compound	symmetry	lab value	functional	remark	V/N [Å3/atom]
monoclinic NaOH	P21/m	volume = 10.98 Å³/atom (diffraction)	r2SCAN meta-GGA	doubtful	10.4
diamond-cubic Ge	Fd-3m	volume = 22.63 Å³/atom (298 K, diffraction)	DFT-LDA	-	21.9